{"compound": "AlIn2PAs2", "space_group": "Cm, #8", "method": "hybrid DFT (HSE06)", "calculated Eg (direct) [eV]": 1.413, "hole eff. mass (directional harmonic avg.) [m_0]": 0.188}
{"compound": "2H-SiC", "system": "(11-20) in-plane biaxial strain of +0.8%", "method": "GFN1-xTB (tight binding)", "calculated Eg (direct) [eV]": 4.129, "measured": "unstrained SiC (cubic, F-43m): smallest direct gap = 6.0 eV (300 K)"}
{"compound": "LuNaO2", "space_group": "P63/mmc, #194", "system": "under uniaxial strain of +2% in the [1-100] direction, other dimensions fixed", "method": "r2SCAN+rVV10", "calculated Eg (direct) [eV]": 3.947}
{"compound": "Zn5MgS4Te2", "space_group": "Cm, #8", "method": "AM05", "calculated Eg (direct) [eV]": 1.140}
{"compound": "InSc2YN4", "space_group": "Pmm2, #25", "method": "SCAN0", "calculated Eg (direct) [eV]": 2.845}
{"compound": "VRhBa2O6", "space_group": "Fm-3m, #225", "system": "fixed Ba2RhTaO6 cell", "method": "PBE0-1/3", "calculated Eg (direct) [eV]": 3.226}
{"compound": "SnAlMn", "space_group": "Pnma, #62", "system": "(001) in-plane biaxial strain of -1.6%", "method": "hybrid DFT (HSE06)", "calculated Eg (direct) [eV]": 1.939, "ΔE vs. the undeformed cell [meV per atom]": 4.700, "⟨σ∥⟩ (tension positive) [GPa]": -3.214}
{"compound": "LaSr2NaSe4", "space_group": "P2/m, #10", "system": "(001) in-plane biaxial strain of -1%", "method": "M06-SX", "calculated Eg (direct) [eV]": 2.436}
{"compound": "NbCsO3", "space_group": "P4mm, #99", "method": "DFT (LDA)", "calculated Eg (direct) [eV]": 2.395}
{"compound": "15R-ZnS", "space_group": "R3m", "method": "r2SCAN+D4", "calculated Eg (direct) [eV]": 2.762, "measured": "ZnS (sphalerite, F-43m): band gap = 3.6 eV (at Γ)"}
{"compound": "ZrS2", "space_group": "P63mc", "system": "+2.4% uniaxial strain along [0001]", "method": "r2SCAN+D3(BJ)", "calculated Eg (direct) [eV]": 1.969}
{"compound": "Al3InP2As2", "space_group": "P-4m2, #115", "system": "-1% uniaxial strain parallel to [110]", "method": "hybrid DFT (HSE06)", "calculated Eg (direct) [eV]": 2.013}
{"compound": "RbCsTeF6", "space_group": "P3, #143", "system": "under biaxial strain of +1% in the (0001) plane, other dimensions fixed", "method": "DFT (r2SCAN)", "calculated Eg (direct) [eV]": 5.311}
{"compound": "AlInSe2", "space_group": "Pnma, #62", "method": "hybrid DFT (HSE06)", "calculated Eg (direct) [eV]": 1.630}
{"compound": "RbKBr2F2", "space_group": "Cmcm", "method": "HISS", "calculated Eg (direct) [eV]": 4.206}
{"compound": "SrSe", "space_group": "P63/mmc, #194", "system": "fixed SrTe cell", "method": "vdW-DF-cx", "calculated Eg (direct) [eV]": 2.149, "measured": "unstrained SrSe (phase not stated): smallest direct gap = 4.47 eV (2 K, at X)"}
{"compound": "Sc3YO8", "space_group": "Cm, #8", "method": "hybrid DFT (HSE06)", "calculated Eg (direct) [eV]": 5.571}
{"compound": "MgGeP2", "space_group": "I-42d, #122", "method": "HLE17", "calculated Eg (direct) [eV]": 2.098, "measured": "MgGeP2 (sphalerite, F-43m): band gap = 2.0 eV"}
{"compound": "BiSeI", "space_group": "C2/m, #12", "system": "fixed BiSI cell", "method": "r2SCAN+D4", "calculated Eg (direct) [eV]": 1.656, "measured": "BiSeI (Pnma): smallest direct gap = 1.39 eV (film, room-temperature photoluminescence peak)"}
{"compound": "WMoKCs3O8", "space_group": "P3m1, #156", "method": "DD-RSH-CAM", "calculated Eg (direct) [eV]": 8.974}
{"compound": "Sc3Cu3SiSe8", "space_group": "P-4, #81", "system": "(001) in-plane biaxial strain of -1.2%", "method": "r2SCANh", "calculated Eg (direct) [eV]": 2.343}
{"compound": "YSbV2O8", "space_group": "I-4m2", "method": "hybrid DFT (HSE06)", "calculated Eg (direct) [eV]": 3.728, "hole eff. mass (directional harmonic avg.) [m_0]": 1.560}
{"compound": "GaAl2P3", "space_group": "Imm2", "system": "+2% biaxial strain in the (001) plane", "method": "DFT (r2SCAN)", "calculated Eg (direct) [eV]": 2.252}
{"compound": "PbBr3", "space_group": "C2/m", "system": "+3.38% shear strain between [100] and [010]", "method": "GW (G0W0@HSE06)", "calculated Eg (direct) [eV]": 3.892}